tungstenite (WS₂) (space group No. 194) | hybrid DFT (HSE06) | calculated energy band gap: 1.50 eV; vs lab value: band gap 1.38 eV